DFT results

We ran mBJ on trigonal MgZnO2 (P3m1, #156) ((0001)-plane biaxial strain: +3%) and found that its hole conductivity effective mass (directional harmonic mean) is 1.612 m₀.
We ran DFT (PBEsol) on hexagonal TiCo6Ge6 (P6/mmm, #191) ((11-20)-plane biaxial strain: -1.2%) and found that its mean atomic volume is 12 Å³/atom.
When trigonal TiCrNb2N4 (P3m1, #156) (pressure: 2.5 GPa) is calculated with WC, the D(E) averaged from about 0.2 eV below to about 0.2 eV above E_F is 0.437 states/eV per atom, the DOS spin polarization near E_F is -2.52 % and the maximum site-projected spin moment is 1.528 μB.
When cubic Pb2HfZrO6 (Fm-3m, #225) is calculated with HSEsol, the calculated energy band gap is 3.4 eV.
When cubic Sc3TiN4 (Pm-3m, #221) is calculated with DFT (PBE), the incompressibility is 217 GPa.
When trigonal GaB5N3Sb3 (P3m1, #156) (pressure: 4.5 GPa) is calculated with r²SCAN+rVV10, the D(E) averaged from about 0.4 eV below to about 0.4 eV above E_F is 0.207 states/eV per atom.
When trigonal Al3P2As (P3m1, #156) is calculated with DFT (PBE), the calculated direct gap E_g,dir is 2.343 eV.
When orthorhombic CoPdSbAs (Pmm2, #25) ((001) biaxial strain, ε_∥ = +2.4%, ε_⊥ = 0) is calculated with LAK (remark: doubtful: the k-mesh, or the interpolation on it, may be too coarse), the D(E) averaged from about 0.2 eV below to about 0.2 eV above E_F is 0.574 states/eV per atom.
We ran DFT (PBE) on hexagonal tantalum diboride ((0001)-plane biaxial strain: -0.75%) and found that its lowest optical phonon frequency at Γ (imaginary shown as negative) is 405.4 cm⁻¹.
When monoclinic manganese phosphorus trisulfide (C2/m, #12) ((001)-plane biaxial strain: +0.8%) is calculated with optB88-vdW, the magnetic moment per atom is 0.0 μ_B/atom.
We ran DFT (PBEsol) on trigonal MgZn2O3 (P3m1, #156) ((0001)-plane biaxial strain: -1.2%) and found that its lattice parameter a is 3.215 Å, its c-axis length is 15.71 Å, its density is 4.793 g/cm^3, its mean nearest-neighbor separation is 1.965 Å, its d_min(O–first shell) is 1.951 Å and its longest O–neighbour distance in the first coordination sphere is 1.979 Å.
When hexagonal GST-147 ((0001)-plane biaxial strain: +2%) is calculated with rVV10, the out-of-plane strain normal to (0001) is -2.121 %.
We ran DFT (PBEsol) on B3 hafnium nitride and found that its mean atomic volume is 15 Å³/atom. In experiments on HfN (Fm-3m), the volume is 11.53 Å³/atom (diffraction).
When AgAl3 (R-3m) is calculated with DFT (PBE), the calculated energy band gap is 0.0 eV.
We ran DFT (PBE) on tetragonal Fe2Co3Ni3 (P4mm, #99) and found that its magnetic moment per atom is 1.5 μ_B/atom.
When cubic LiCuAl2 (Fm-3m, #225) (constrained to the LiPdAl2 lattice) is calculated with WC, the lowest optical phonon frequency at Γ (imaginary shown as negative) is 168.9 cm⁻¹.